First-principles data

[MS-B86bl] CuH6N2Br (C2/c): calculated widest gap near the Fermi level = 2.572 eV, calculated gap between filled and empty levels = 2.572 eV
[DFT-HSE06] Sc₃Ga₂Al₃N₈ (P3m1), V_{Ga} (q = 0) (site 1 of 2), 64-atom supercell: calculated widest gap near the Fermi level = 1.452 eV, calculated gap between filled and empty levels = 1.452 eV, net spin moment of the cell = 3 μB, largest spin moment on one atom = 0.690 μB
[DFT-HSE06] CuB₂SnO₆ (P1̄) (remark: doubtful): calculated widest gap near the Fermi level = 3.891 eV
[DFT-PBEsol] CsAgBr₂Cl (I4/mmm), V_{Cl} (q = 0), 30-atom supercell (remark: doubtful: the moment doesn't fit the electron count, so bands are partly filled on this k-mesh): calculated widest gap near the Fermi level = 1.052 eV, calculated gap between filled and empty levels = 0.000 eV
[r2SCAN+D3(BJ)-ATM] ZrSe₂ (C2/m): calculated widest gap near the Fermi level = 0.586 eV, calculated gap between filled and empty levels = 0.586 eV; vs experiment: ZrSe2 (1T, P-3m1): band gap 1.1 eV
[DD-PBE0] Sc₄InAlN₆ (Pmm2): calculated widest gap near the Fermi level = 1.455 eV, calculated gap between filled and empty levels = 1.455 eV
[RS-DDH] MgZn₂WO₆ (R3), V_{O} (q = 0) (4-fold site), 40-atom supercell: calculated widest gap near the Fermi level = 2.614 eV, calculated gap between filled and empty levels = 2.614 eV
[optB88-vdW] In₂GaAl₅N₈ (Cm), Sc_{In} (site 1 of 2), 1 out of 4: calculated widest gap near the Fermi level = 2.385 eV, calculated gap between filled and empty levels = 2.385 eV
[SCAN] Sc2InAlN4 (Pmm2): calculated widest gap near the Fermi level = 1.522 eV, calculated gap between filled and empty levels = 1.522 eV
[DFT-HSE06] Ba3Sn2O7 (I4/mmm), Ta substituting for Sn, 1 in 4: calculated widest gap near the Fermi level = 3.332 eV, calculated gap between filled and empty levels = 0.000 eV
[DFT-HSE06] K₂TeBr₄I₂ (I4/m): calculated widest gap near the Fermi level = 2.405 eV, calculated gap between filled and empty levels = 2.405 eV
[LAK] CrAl (Fd3̄m), Mn_{Cr}, 1 out of 16 (remark: doubtful: the moment doesn't fit the electron count, so bands are partly filled on this k-mesh): calculated widest gap near the Fermi level = 0.290 eV, calculated gap between filled and empty levels = 0.000 eV
[HISS] BeZnSe2 (P-4m2): calculated widest gap near the Fermi level = 3.884 eV, calculated gap between filled and empty levels = 3.884 eV
[DFT-HSE06] In₄Ga₃AlAs₈ (Pm): calculated widest gap near the Fermi level = 0.825 eV, calculated gap between filled and empty levels = 0.825 eV
[HSE12s] ScInO₃ (R3), H_{O} (site 2 of 2), 1 out of 24 (remark: doubtful: the cell isn't fully relaxed): calculated widest gap near the Fermi level = 3.417 eV, calculated gap between filled and empty levels = 1.093 eV, net spin moment of the cell = 1 μB, largest spin moment on one atom = 0.176 μB
[DSH] alpha-AgGaO₂ (R3̄m), Cr_{Ga}, dopant: Cr, 14.3%: calculated widest gap near the Fermi level = 2.611 eV, calculated gap between filled and empty levels = 2.611 eV, net spin moment of the cell = 3 μB, largest spin moment on one atom = 2.971 μB; vs experiment: undoped AgGaO2 (3-layer polytype, R-3m): band gap 2.5 eV (powder, diffuse reflectance)
[DD-RSH-CAM] InAlO₃ (R3), V_{In} (q = 0) (3-fold site), 40-atom supercell (remark: doubtful): calculated widest gap near the Fermi level = 3.970 eV
[DFT-PBEsol] delafossite CuGaO2 (R-3m): calculated widest gap near the Fermi level = 0.934 eV, calculated gap between filled and empty levels = 0.934 eV; vs experiment: band gap 2.55 eV (powder, optical absorption)
[DFT-HSE06] MgAuF₅ (P1̄), Ag_{Mg}, 1 out of 4: calculated widest gap near the Fermi level = 2.913 eV, calculated gap between filled and empty levels = 2.913 eV, net spin moment of the cell = 1 μB, largest spin moment on one atom = 0.656 μB
[DSH] GaAl3As4 (Cm), neutral Al-on-As antisite (site 1 of 8), 32-atom cell (remark: doubtful): calculated widest gap near the Fermi level = 0.370 eV, net spin moment of the cell = 0.500 μB, largest spin moment on one atom = 0.066 μB; vs experiment: undoped Ga0.25Al0.75As (alloy, F-43m): band gap 2.0 eV (300 K, indirect, Schottky barrier photoresponse)
[r2SCAN+rVV10] CuSiO₃ (Pmma), Sn_{Si}, dopant: Sn, 25% (remark: not the ground state; doubtful): calculated widest gap near the Fermi level = 1.146 eV; vs experiment: undoped CuSiO3 (dehydrated dioptase, R-3): band gap 3.52 eV (powder, 300 K, UV-VIS reflectance)
[DFT-HSE06] Pb₂PdCl₆ (P2₁/c): calculated widest gap near the Fermi level = 2.983 eV, calculated gap between filled and empty levels = 2.983 eV
[DD-PBE0] zinc-blende SiGe: calculated widest gap near the Fermi level = 0.875 eV, calculated gap between filled and empty levels = 0.875 eV; vs experiment: Si0.5Ge0.5 (alloy, amorphous): optical gap 1.45 eV (film, hydrogenated a-Si,Ge:H, about 50 at.% Ge, glow discharge, Tauc plot)
[r2SCAN+rVV10] Na₄AgI₅ (R3̄m), V_{Na} (q = 0) (site 2 of 2), 30-atom supercell: calculated widest gap near the Fermi level = 3.265 eV, calculated gap between filled and empty levels = 0.000 eV
[GW (G0W0@HSE06)] HfTi3O8 (Immm), neutral Hf-on-Ti antisite (site 1 of 2), 36-atom cell: calculated widest gap near the Fermi level = 4.010 eV, calculated gap between filled and empty levels = 4.010 eV
[r2SCAN-L] SnGe₃Si₆ (Cm) (remark: doubtful: the k-points may have missed a band edge, or a crossing of bands): calculated widest gap near the Fermi level = 0.377 eV, calculated gap between filled and empty levels = 0.377 eV
[DFT-PBEsol] SnS2 (R-3m), Lu substituting for Sn (site 1 of 2), 1 in 12: calculated widest gap near the Fermi level = 0.945 eV, calculated gap between filled and empty levels = 0.000 eV; vs experiment: SnS2 (P-3m1): band gap 2.1 eV (n-type)
[DFT-HSE06] Cs₂IrPdO₆ (P3̄m1), Pdᵢ (q = 0), 30-atom supercell (remark: not the ground state): calculated widest gap near the Fermi level = 0.628 eV, calculated gap between filled and empty levels = 0.209 eV, net spin moment of the cell = 9 μB, largest spin moment on one atom = 1.188 μB
[DFT-HSE06] TiSi3O8 (Pmmm), neutral Si vacancy (site 1 of 3), 36-atom cell: calculated widest gap near the Fermi level = 1.786 eV, calculated gap between filled and empty levels = 1.025 eV, net spin moment of the cell = 4 μB, largest spin moment on one atom = 0.650 μB
[DFT-HSE06] ferroelectric LiTaO₃, B_{Li}, 1 out of 8: calculated widest gap near the Fermi level = 4.909 eV, calculated gap between filled and empty levels = 0.000 eV; vs experiment: undoped LiTaO3 (R3c): band gap 4.6 eV
[DFT-r2SCAN] Sr3SiO (Pnma), S substituting for O, 1 in 8: calculated widest gap near the Fermi level = 0.831 eV, calculated gap between filled and empty levels = 0.831 eV; vs experiment: Sr3SiO (Pnma): optical gap 0.84 eV (from a Tauc plot for a direct gap, at room temperature, by diffuse reflectance, on a pressed powder)
[WC] BaAl₄O₇ (C2/c), V_{Al} (q = 0) (site 2 of 2), 48-atom supercell: calculated widest gap near the Fermi level = 3.670 eV, calculated gap between filled and empty levels = 0.075 eV